First-principles data

CuNi in R3̄m, cell parameters taken from PtCu / WC (remark: doubtful) / density of electronic states g(E) within roughly 0.2 eV on either side of the Fermi level 1.137 states/eV per atom / degree of spin polarisation around E_F -54.89 %
hexagonal close-packed titanium, at p = 4.5 GPa / optB88-vdW / density of electronic states g(E) within roughly 0.2 eV on either side of the Fermi level 1.055 states/eV per atom / directionally averaged bare plasma frequency 4.010 eV / intraband plasma energy for polarisation parallel to the basal plane 3.962 eV / c-axis unscreened plasma energy 4.104 eV / (ρλ)_avg over directions 11.27 10⁻¹⁶ Ω m² / basal-plane ρλ 12.36 10⁻¹⁶ Ω m² [measured: Ti (P63/mmc) at ambient pressure: plasma energy 2.52 eV (Drude fit by eye to infrared optical constants)]
HfSiSe in P4/nmm, on the lattice of HfSiS / DFT (PBEsol) / density of electronic states g(E) within roughly 0.2 eV on either side of the Fermi level 0.146 states/eV per atom
LaAl2Ge2 in P-3m1 / DFT (PBE) / density of electronic states g(E) within roughly 0.2 eV on either side of the Fermi level 0.377 states/eV per atom